DFT results

Calculations on GaAl2B3N6 (P3m1) (at 2 GPa) with r2SCAN+rVV10 yield a dilatation ΔV/V of -1.188 %. With LDA, we obtain for MnCsP (No. 129) (ferromagnetic) an average DOS within approximately ±0.4 eV of the Fermi level of 0.904 states/eV per atom, a spin polarisation in the vicinity of the Fermi level of -44.86 % and a max. atomic spin moment ms of 1.530 Bohr magnetons. Measurements on MnCsP (P4/nmm) find an ordered moment of 3.55 μB (for Mn, at 5 K, by neutron diffraction, on a powder). With r2SCAN, we obtain for PbTaS2 (No. 194) a density of 8.556 g cm⁻³, an average nearest-neighbour interatomic distance of 2.592 Å, an a of 3.366 Å, a c of 17.90 Å and a Pb-site bond length averaged over the 2 nearest neighbours of 2.938 Å. Measurements on PbTaS2 (P63/mmc) find a = 3.32 Å (hexagonal). Calculations on WMoSe4 (P-6m2) (-1.2% biaxial strain in the (0001) plane) with PBE0@PBE yield a calculated E_gap of 1.89 eV. Experimentally, Mo0.5W0.5Se2 (monolayer, P63/mmc) has an optical gap of 1.57 eV (monolayer, 300 K, photoluminescence). Calculations on Au5Cl3Br2 (Immm) with WC yield an average DOS within approximately ±0.2 eV of the Fermi level of 0.211 states/eV per atom. With GFN1-xTB (tight binding), we obtain for CSi7 (No. 38) ([010] axis strained uniaxially by -1%) an average DOS within approximately ±0.2 eV of the Fermi level of 0.126 states/eV per atom, an energy relative to the unstrained structure of 0.857 meV atom⁻¹ and an axial stress under uniaxial loading (tensile positive) of -1.459 GPa. Calculations on ZnCdTe2 (No. 25) with PBE0@PBE yield a calculated minimum vertical band gap of 2.211 eV. With LDA, we obtain for MoWS3Te (No. 156) (strained +2.25% in shear between [1-100] and [0001]) a hole conductivity effective mass (directional harmonic mean) of 0.829 m₀.